DFT results

With WC, we obtain for Nb<sub>3</sub>VN<sub>4</sub> (#221) (remark: doubtful) a spin polarization around the Fermi energy of 8.96 %.
Calculations on Sn<sub>2</sub>SSe<sub>2</sub>Te (#156) (-1% biaxial strain in the (0001) plane) with PBE+D3(BJ) yield an out-of-plane strain ε<sub>⊥</sub> for the (0001) orientation of 1.081 %.
Calculations on a sheet of WMoS2Se2 (+3.2% biaxial strain in its plane) with GFN1-xTB (tight binding) yield a computed VBM–CBM gap of 1.13 eV.
Calculations on SiGe (#53) (-3% biaxial strain in the (001) plane) with LDA yield a lowest q = 0 optical phonon frequency ν<sub>opt</sub> (minus sign if imaginary) of 67.73 cm-1.
Calculations on TaWCo6 (P-6m2) with LDA yield a N(E) within ~0.2 eV of E<sub>F</sub> of 0.941 states/eV per atom.
With PBEsol, we obtain for a sheet of MnCrO4 a N(E) within ~0.2 eV of E<sub>F</sub> of 0.428 states/eV per atom and a spin polarization around the Fermi energy of 100 %.
In the lab, InP (F-43m) shows a volume of 25.41 Å³/atom (diffraction). With PBE+D3(BJ), we obtain for InP (#129) a cell volume per atom of 21.3 Å3/atom.
With PBEsol, we obtain for LaRu2Ge2 (I4/mmm) (on the lattice of LaMn2Ge2) an average nearest-neighbour interatomic distance of 2.557 angstrom and a mean distance between the ruthenium site and the 4 closest atoms of 2.410 angstrom.
With r2SCAN+SOC, we obtain for TiZrGe (#63) (+2.4% biaxial strain in the (001) plane, other dimensions held) a density of states at the Fermi level of 1.235 states/eV per atom.
Calculations on SnTe (#225) (on the lattice of GeTe) with r2SCAN yield an arithmetic mean of the Voigt and Reuss shear moduli of 33.76 GPa, an E<sub>VRH</sub> of 90.66 GPa, an elastic stiffness c11 of 256.1 GPa, an elastic stiffness c12 of 15.85 GPa, an elastic stiffness c44 of 8.90 GPa and a Poisson's ratio (Hill) of 0.343.
With SevenNet-0 (machine-learned potential), we obtain for a sheet of WSSe a mean in-plane stiffness (2D Young's modulus) of 65.19 N/m.
With PBE+D3(BJ), we obtain for Al3GaSb4 (P-43m) (+1% biaxial strain in the (001) plane) a computed VBM–CBM gap of 0.40 eV.
With PBEsol, we obtain for Pb<sub>2</sub>SSe (#166) a formation energy of -0.54 eV/atom.
Calculations on BaFBr (#216) (at 4 GPa) with LDA (remark: without LO-TO splitting) yield a top zone-centre optical mode of 184 cm-1.
With PET-MAD-S 1.6+D3(BJ) (machine-learned potential), we obtain for LuScInN<sub>3</sub> (#44) a lowest q = 0 optical phonon frequency ν<sub>opt</sub> (minus sign if imaginary) of 120.5 cm-1.
In experiments on LuSe (Fm-3m), the volume is 21.67 Å³/atom (diffraction). With PET-OMat-S (machine-learned potential), we obtain for NaCl-type LuSe a cell volume per atom of 22.4 Å3/atom.
With PBE, we obtain for AlIn<sub>2</sub>GaO<sub>6</sub> (#146) a formation energy of -1.94 eV/atom.
With SevenNet-0 (machine-learned potential), we obtain for Sc3TiN4 (Pm-3m) (+1% uniaxial strain along [111]) a cell volume per atom of 11.0 Å3/atom.
With PBEsol, we obtain for Li<sub>3</sub>Fe<sub>3</sub>NiO<sub>8</sub> (#166) (remark: doubtful) a formation energy of -1.52 eV/atom.
With PBE, we obtain for Ba<sub>6</sub>GeN<sub>2</sub>Te (#187) a cell volume per atom of 33.4 Å3/atom.
Calculations on In<sub>2</sub>CN (#166) with MACE-MPA-0 (machine-learned potential) (remark: without LO-TO splitting) yield a top zone-centre optical mode of 441 cm-1.
Calculations on Cd<sub>3</sub>Y<sub>2</sub>In<sub>3</sub> (#187) with PET-OMat-S (machine-learned potential) yield a formation energy of -0.12 eV/atom.
Calculations on NaCuSe (#129) (+2% uniaxial strain along [110]) with HSE06 yield a computed min. direct gap of 1.248 eV.
Calculations on Al<sub>2</sub>PAs (#160) (-1.5% uniaxial strain along [0001]) with HSE06@PBE yield a computed VBM–CBM gap of 2.07 eV.
Calculations on CdGeS<sub>3</sub> (#160) with PBE+D3(BJ) yield a crystallographic density D<sub>x</sub> of 4.722 g/cc, an average nearest-neighbour interatomic distance of 2.495 angstrom, an a-axis lattice constant of 3.604 angstrom, a lattice parameter c of 26.37 angstrom and a mean distance between the cadmium site and the 3 closest atoms of 2.509 angstrom.
Calculations on GaAlSb2 (Pm) (+1.6% uniaxial strain along [010]) with CHGNet 0.3.0 (machine-learned potential) yield an elastic strain energy of 0.282 meV/atom and a uniaxial stress σ (positive in tension) of 0.187 GPa.
Calculations on w-BN (#186) (+1.5% uniaxial strain along [0001], other dimensions held) with r2SCAN yield an elastic strain energy of 4.077 meV/atom and a uniaxial stress σ (positive in tension) of 15.03 GPa.
Calculations on MoReS<sub>4</sub> (#51) (+1.5% uniaxial strain along [010]) with PBE yield a N(E) within ~0.4 eV of E<sub>F</sub> of 0.439 states/eV per atom.
Calculations on YPt2InP (P4/nmm) (at 5 GPa) with PBE yield a computed VBM–CBM gap of 0.00 eV.
Calculations on RbAuC<sub>2</sub>N<sub>2</sub> (#148) (-0.8% biaxial strain in the (0001) plane) with HSE06@PBE yield a computed min. direct gap of 4.192 eV.
Measurements on CdGa2O4 (Fd-3m) find a band gap of 3.5 eV (powder, diffuse reflectance). Calculations on spinel CdGa<sub>2</sub>O<sub>4</sub> with HSE06@PBE yield a computed VBM–CBM gap of 3.27 eV.
With PBE, we obtain for NbSnS<sub>3</sub>Se (#156) a N(E) within ~0.2 eV of E<sub>F</sub> of 0.384 states/eV per atom.